First-principles data

Sr2ZnGa2 (C2/m), neutral Ga vacancy (9-fold site), 30-atom cell by DFT-r2SCAN -> maximum atomic displacement in the host lattice 0.207 Å
Sr2FeTaO6(010) slab (P2_1/c), 8.4 Å thick by DFT-PBEsol (remark: not the ground state) -> ionization potential (IP) 5.0 eV
PdAgZn2 (Fm-3m) by rev-vdW-DF2 -> mean density of states in a window of roughly ±0.2 eV centred on EF 0.304 states/eV per atom, average Fermi velocity 11.64 10⁵ m/s
CsPbBiCl6(11-20) slab (P312), 11.0 Å thick by DFT-HSE06 -> calculated bandgap 4.3 eV
FeCo2Ni2(110) slab (I4mm), 3.5 Å thick by DFT-PBEsol -> average nearest-neighbour interatomic distance 2.354 Å, slab thickness between the outermost nuclei 1.888 Å, minimum nearest-neighbour distance 2.299 Å
Rh2Al3 (P-3m1), neutral aluminum vacancy defect (VAl) (6-fold site), aluminum-rich, 30 atoms/cell by SG4 (remark: doubtful: it includes the strain energy of another functional's geometry) -> E_form 3.2 eV
CdZn2S3 (P31m), Se substituting for S (next to 2 Cd and 2 Zn), 1 in 18 by DFT-r2SCAN -> a 6.805 Å, unit cell dimension c 6.456 Å, average of the 4 shortest interatomic distances from the doping site 2.504 Å, change in average atomic volume 0.788 %
BaMnF6 (R-3m) by DFT (LDA) -> calculated bandgap 2.0 eV
SnZrS3 (Pnma) by r2SCAN0 -> calculated largest eigenvalue gap in the neighborhood of the Fermi level 2.577 eV, calculated energy gap between occupied and unoccupied states 2.577 eV; vs observed: band gap 1.16 eV (powder, optical measurement)
RuIr4 (I4/m) by MACE-MPA-0 (machine-learned potential) -> V/N 14 Å^3/atom
Hf2TiO6 (P42/mnm), (001) surface, 14.0 Å film by DFT-HSE06 -> electron affinity (EA) 1.5 eV
Y3ScC2Se2(11-20) slab (P3m1), 9.1 Å thick by DFT (LDA) (remark: doubtful: it includes the strain energy of another functional's geometry) -> γ_surf 1.6 J m-2
V4Mo(0001) slab (R-3m), 8.7 Å thick by DFT-PBEsol -> γ_surf 3.2 J m-2
CsAcS2 (R-3m), P substituting for S, 1 in 14 by DFT-PBEsol -> total magnetization of the cell 1 Bohr magnetons, largest atomic spin magnetic moment 0.598 Bohr magnetons
Ba2Au6ZnGa (R-3m), Si substituting for Ga, 1 in 4 by DFT-HSE06 -> mean density of states in a window of roughly ±0.4 eV centred on EF 0.373 states/eV per atom
Ti6CoS2 (P31m), neutral titanium vacancy defect (VTi) (11-fold site), 27-atom cell, chemical potentials of the pure elements by DFT (LDA) (remark: doubtful: it includes the strain energy of another functional's geometry) -> E_form 2.3 eV